{"compound": "In3GaSb3As", "space_group": "Pm, no. 6", "method": "HISS+SOC", "average volume per atom [Å³ per atom]": 33}
{"compound": "MnFeZnAl", "space_group": "Pmmm, no. 47", "method": "DFT-PBEsol", "average volume per atom [Å³ per atom]": 12}
{"compound": "Hf2TaMoSi2", "space_group": "Pmc21, no. 26", "method": "DFT-PBEsol", "average volume per atom [Å³ per atom]": 17}
{"compound": "SrCa2Ga9", "space_group": "R-3m, no. 166", "method": "DFT-PBEsol", "remark": "doubtful", "average volume per atom [Å³ per atom]": 20}
{"compound": "TiNb", "space_group": "P4/nmm, no. 129", "method": "PET-OMat-S (machine-learned potential)", "average volume per atom [Å³ per atom]": 18}
{"compound": "TeP2O6Cl2", "space_group": "P-3, no. 147", "method": "r2SCAN+D3(BJ)", "average volume per atom [Å³ per atom]": 19}
{"compound": "CdZnHg2STe3", "space_group": "Amm2", "method": "hybrid DFT (HSE06)", "average volume per atom [Å³ per atom]": 31}
{"compound": "LuLi2Ag3", "space_group": "P-3m1, no. 164", "method": "DFT-PBEsol", "average volume per atom [Å³ per atom]": 18}
{"compound": "wolframite InTaO4", "space_group": "P2/c", "method": "MS2", "average volume per atom [Å³ per atom]": 12, "observed": "volume 11.98 Å³/atom (diffraction)"}
{"compound": "TiNi2Al5", "space_group": "I4/mmm", "method": "HSE12s", "average volume per atom [Å³ per atom]": 14}
{"compound": "BaSrH2Br4", "space_group": "Pm, no. 6", "method": "PET-OMAD-S+D3(BJ) (machine-learned potential)", "average volume per atom [Å³ per atom]": 26}
{"compound": "PbSe", "space_group": "Immm, no. 71", "method": "rev-vdW-DF2", "average volume per atom [Å³ per atom]": 29, "observed": "PbSe (Fm-3m): volume 28.71 Å³/atom (diffraction)"}
{"compound": "Hf2ZrSn2S10", "space_group": "Cm, no. 8", "method": "r2SCAN+D3(BJ)", "average volume per atom [Å³ per atom]": 23}
{"compound": "Y3Sc2SiTe5", "space_group": "C2/m, no. 12", "method": "DFT (r2SCAN)", "average volume per atom [Å³ per atom]": 30}
{"compound": "Y4CuIn", "space_group": "P21/m, no. 11", "method": "DFT (r2SCAN)", "average volume per atom [Å³ per atom]": 27}
{"compound": "Zr5Fe4Co", "space_group": "P4/mmm, no. 123", "method": "DFT (r2SCAN)", "remark": "doubtful", "average volume per atom [Å³ per atom]": 16}